Calculated properties

| Compound | Symmetry | System | Method | Remark | Result | lab value |
|---|---|---|---|---|---|---|
| WMo₃SeTe₇ | Pm, No. 6 | - | optB88-vdW | - | heat of formation -0.21 eV/atom | - |
| PrHg₂ | P6/mmm, No. 191 | [1-100]–[0001] shear strain: +3.6% | SCAN | not the ground state; doubtful: it relaxed to a cell whose proportions differ from the given one's by over 8% | computed band gap 0.00 eV | - |
| Au₄CoIn₂Sn | Pmm2, No. 25 | - | PBE | - | cell volume per atom 20.3 Å³/atom | - |
| CaMn3Zr4O12 | Im-3 | - | PBE+U | - | lattice parameter a 7.971 Å | - |
| 1H-CaAlSi | P-6m2, No. 187 | +0.5% (0001) biaxial strain | PBE | - | ε⊥ (normal to the (0001) plane) -0.244 % | - |
| CuIn₂GeO₆ | P-6m2, No. 187 | -1.5% (11-20) biaxial strain | CHGNet 0.3.0 (machine-learned potential) | - | cell volume per atom 12.1 Å³/atom | - |
| MoMn₂Ni | R-3m, No. 166 | - | PBE | - | lattice parameter a 5.152 Å; unit cell dimension c 19.00 Å | - |
| ordered W₀.₂₅Mo₀.₇₅N | P2/m, No. 10 | - | PBE | doubtful: the cells may differ in a second way, such as a distortion that only some of them made, so their differences needn't come from the stated change | cell volume per atom 10.1 Å³/atom | - |
| Hf₂IrAgSn₂ | R3m, No. 160 | [1-100] axis strained uniaxially by +1.6% | HSE06@PBE | - | computed band gap 0.89 eV | - |
| rutile manganese dioxide | - | -1.2% (001) biaxial strain | PBEsol | doubtful: differences from other cells or methods may come from unequal k-meshes, smearings or other settings | maximum local spin moment 2.123 μ_B | unstrained MnO2 (P42/mnm): ordered moment 2.34 μB (for Mn) |
| ordered Cd₀.₆Zn₀.₄O | R-3m, No. 166 | [0001] axis strained uniaxially by +1% | PET-MAD-S 1.6 (machine-learned potential) | - | cell volume per atom 11.7 Å³/atom | - |
| cubic zirconium nitride | - | - | PBE | - | theoretical density 7.211 g/cm^3; average nearest-neighbor distance 2.297 Å; lattice parameter a 4.594 Å; mean distance between the zirconium site and the 6 closest atoms 2.297 Å | density 7.349 g/cm³ (NaCl type, X-ray density), a = 4.585 Å (NaCl type, single crystal, neutron diffraction) |
| ordered Na₀.₅Li₀.₅S | P3m1, No. 156 | - | PBEsol | - | CBM effective mass 0.49 m_0 | - |
| Cr3Si-type Nb₃Sb | - | +2% (111) biaxial strain | optB88-vdW | - | electronic density of states near the Fermi level (within about 0.2 eV) 0.637 states/eV per atom | - |
| arsenopyrite (iron arsenic sulfide) | - | +2% (100) biaxial strain | HSE06 | - | computed band gap 1.42 eV | unstrained FeAsS (P21/c): band gap 0.78 eV |
| AlB₂N₃ | P6₃/mcm, No. 193 | - | LDA | - | cell volume per atom 10.6 Å³/atom | - |
| monteponite (cadmium oxide) | - | - | PBEsol | - | polycrystalline shear modulus in the Voigt-Reuss-Hill approximation 47.47 GPa; polycrystalline Young's modulus (Hill) 128.6 GPa; transverse elastic wave velocity in the polycrystal 2.409 km/s; elastic-constant Debye temperature TD 342.9 K | Debye temperature 450 K |
| MoTe₂ (molybdenum ditelluride) | - | sheet, uniaxial strain of -1.6% in the sheet plane, transverse to the shortest primitive vector | Stillinger-Weber (force field) | without LO-TO splitting | top zone-centre optical mode 330 cm-1 | - |
| InSbSeTe₂ | R3m, No. 160 | - | PBE+D3(BJ) | - | second-order elastic constant C44 13.12 GPa | - |
| brownmillerite Sr₂Fe₂O₅ | Ima2, No. 46 | treated as non-magnetic | PBEsol | - | cell volume per atom 12.2 Å³/atom | Sr2Fe2O5 (Ima2): volume 13.57 Å³/atom (diffraction) |
| CuAlCr₄S₈ | F-43m, No. 216 | -2% (111) biaxial strain | PBEsol | - | lattice parameter a 9.744 Å; theoretical density 3.989 g/cm^3; average nearest-neighbor distance 2.270 Å; minimum first-shell distance around Al 2.251 Å; longest Al–neighbour distance in the first coordination sphere 2.271 Å; ε⊥ (normal to the (111) plane) 1.706 % | unstrained CuAlCr4S8 (cubic breathing pyrochlore (A-site ordered spinel), F-43m): a = 9.903 Å (25 K, powder XRD) |
| ordered Si₀.₅Sn₀.₅ | P-3m1, No. 164 | - | PBE | - | electronic density of states near the Fermi level (within about 0.2 eV) 0.288 states/eV per atom | - |
| ordered Ge₀.₃₇₅Si₀.₆₂₅ | Pmm2, No. 25 | +2% (001) biaxial strain | PBEsol | without LO-TO splitting | top zone-centre optical mode 469 cm-1 | - |
| beta-Si3N4 | P63/m | - | GFN1-xTB (tight binding) | - | hole eff. mass (directional harmonic avg.) 1.674 m_0 | - |